First-principles data

Crystal	Symmetry	Case	Method	Remark	Volume per atom [Å³/atom]	experiment
Rb3TiF7	P4/mbm	uniaxial [100] strain of -1%	PET-OMAD-S (machine-learned potential)	-	18	unstrained Rb3TiF7 (P4/mbm): volume = 18.28 Å³/atom (diffraction)
Ga4TeSeS2	P3m1	-	PBE+D3(BJ)	-	24	-
NbN	P63mc	-	DFT-PBEsol	-	13	NbN (Fm-3m): volume = 10.47 Å³/atom (diffraction)
TaPt2Se6	C2/m	-	r²SCAN+D3(BJ)	-	22	-
MgAl3	Cmmm	+3% (001) biaxial strain	PBE+D4	-	18	-
Ga2AsSb	R3m	-	DFT-r2SCAN	-	26	-
α-Cr2O3	-	+1% (10-10) biaxial strain	DFT-PBEsol	-	9	unstrained Cr2O3 (R-3c): volume = 9.64 Å³/atom (298 K, diffraction)
body-centered cubic W	-	-	DFT-PBEsol	-	16	volume = 15.85 Å³/atom (diffraction)
Sc2AlIn3N6	P2/m	-	DFT (LDA)	-	11	-
LaB2	P6/mmm	-1.5% biaxial strain in the (11-20) plane	PET-MAD-S 1.6 (machine-learned potential)	-	13	-
SrAl2HfO6	Imm2	+2% biaxial strain in the (100) plane	DFT-PBE	-	11	-
Sn3STe2	I4/mmm	-	DFT-r2SCAN	-	30	-
GaAlN2	C2	-	DFT-PBEsol	-	11	-
NaLiS2	P63/mmc	-3% (0001) biaxial strain	WC	-	19	-
LiAuTaCl6	R3	-	rev-vdW-DF2	-	23	-
MgCd2SeTe2	P3m1	-	DFT (LDA)	-	30	-
CdZnTe2	I-42d	-	PET-MAD-S 1.6 (machine-learned potential)	-	32	-
WS3	P4/nmm	-	PET-OMAD-S (machine-learned potential)	doubtful: it relaxed to a cell whose proportions differ from the given one's by over 8%	28	-
In2AlAs3	C222	-	DFT-PBEsol	-	26	-
tetragonal chalcocite (Cu2S)	-	uniaxial [110] strain of -1%	DFT-r2SCAN	-	15	unstrained Cu2S (P43212): volume = 15.02 Å³/atom (diffraction)
Ga6N5P	Cm	+3% biaxial strain in the (001) plane	GFN1-xTB (tight binding)	-	15	-
Ru2CoNiSi8	R3m	-	DFT-PBEsol	-	14	-
SnWTe4	P2/m	at 4 GPa	rev-vdW-DF2	-	27	-
CGeSi	Imma	-	DFT-PBEsol	-	15	-